Compound; Space group; System; Functional; Remark; Result; experiment
alpha-Li₂O; -; at 8 GPa; DFT-HSE06; -; computed direct gap Eg,dir 7.753 eV; -
Nb; -; at 20 GPa; DFT-PBEsol; doubtful; resistivity ρ at 300 K 12 micro-ohm cm; Nb (Im-3m) at ambient pressure: resistivity = 15.2 μΩ cm (polycrystal, 273 K, handbook value)
AlGaN₃Sc; P3m1; -; PET-OMAD-S (machine-learned potential); without LO-TO splitting; highest Γ-point phonon frequency 704 cm-1; -
LaZn₅; P6/mmm; -; DFT-PBE; -; formation energy -0.3 eV/atom; formation enthalpy = -188 kJ/mol (give or take 0.039, at 298 K, by solution calorimetry in tin)